ordered PbS0.5Se0.5 in P3m1 by GGA-PBEsol → cell volume per atom 27.4 A^3/atom
LuAu2 in I4/mmm by GGA-PBEsol → cell volume per atom 19.3 A^3/atom
2H-carborundum in P63mc, biaxially strained by +0.8% in the (0001) plane by GGA-PBEsol → cell volume per atom 10.5 A^3/atom; vs experimental value: unstrained SiC (P63mc): volume = 10.34 Å³/atom (diffraction)
cubic tripotassium bismuthide by PBE+D3 → cell volume per atom 40.6 A^3/atom; vs experimental value: K3Bi (P63/mmc): volume = 45.17 Å³/atom (diffraction)